BaCuCoAs2 in I-4m2, #119, (100)-oriented surface, film thickness 8.3 Å by DFT-PBE → WF 3.7 eV
HfCu in Pm-3m, #221, (110)-oriented surface, film thickness 9.0 Å by DFT-PBEsol → WF 3.9 eV
Pt3NiSi4 in P21/m, (010) surface, 7.1 Å film by r²SCAN+rVV10 → WF 4.8 eV
FeB-type titanium monosilicide, (010)-oriented surface, film thickness 9.1 Å by DFT-PBEsol → WF 4.0 eV
δ′-NbN in P63/mmc, (10-10) surface, 7.7 Å film by DFT-PBE → WF 3.6 eV [expt.: NbN (phase not stated): work function 3.92 eV]
L1₁-ordered PtCu, (11-20)-oriented surface, film thickness 6.8 Å by DFT (LDA) → WF 5.0 eV
ScNb in P-6m2, (11-20) surface, 7.7 Å film by DFT-PBE → WF 3.1 eV
MnNiP in Pnma, (010) surface, 3.4 Å film by DFT-PBE → WF 4.5 eV
ZrTaC2 in R-3m, (10-10) surface, 5.6 Å film by DFT-PBEsol → WF 4.1 eV
W2MoSi6 in Fmmm, #69, (001)-oriented surface, film thickness 6.8 Å by DFT (LDA) → WF 4.7 eV
ZrGe2 in Cmcm, (010) surface, 22.3 Å film by DFT-PBE → WF 4.2 eV
La2Au2SnAs in P-6m2, #187, (11-20)-oriented surface, film thickness 7.0 Å by DFT-PBEsol → WF 3.7 eV
CsCl-type MgRh in Pm-3m, (110) surface, 6.5 Å film by DFT-PBEsol → WF 4.4 eV
TaSnSe4 in P2/m, sheet, 2 layers by optB88-vdW → WF 5.7 eV
β-tin elemental silicon in I4_1/amd, #141, (001)-oriented surface, film thickness 4.0 Å by DFT-PBEsol → WF 4.2 eV [expt.: Si (Fd-3m): work function 4.85 eV (single crystal, (001) face, 2x1 reconstructed clean surface)]
HfSeTe in P3m1, sheet, 3 layers by PBE+D3(BJ) (remark: doubtful) → WF 4.8 eV
RhPb2 in I4/mcm, #140, (101)-oriented surface, film thickness 6.6 Å by DFT-PBEsol → WF 4.1 eV
Pt2SSeTe2 in P3m1, #156, two-dimensional structure, thickness of 3 layers by DFT-PBEsol (remark: doubtful) → WF 5.0 eV
CuAu2 in C2/c, (001) surface, 6.8 Å film by DFT (LDA) → WF 5.5 eV
LiMg2Sn in Cm, #8, (010)-oriented surface, film thickness 10.0 Å by DFT-PBE → WF 3.3 eV
B31 nickel monosilicide, (001)-oriented surface, film thickness 11.0 Å by DFT-PBEsol → WF 4.5 eV [expt.: NiSi (Pnma): work function 4.82 eV]
Td-tungsten(IV) telluride, two-dimensional structure, thickness 1 layer by DFT-PBE → WF 4.4 eV [expt.: WTe2 (Pmn21): work function 4.9 eV ((001) face, laser ARPES)]
PtPd2 in I4/mmm, #139, (001)-oriented surface, film thickness 11.9 Å by DFT-PBE → WF 5.1 eV
NbW in Cmmm, #65, (100)-oriented surface, film thickness 8.0 Å by DFT-PBEsol → WF 4.0 eV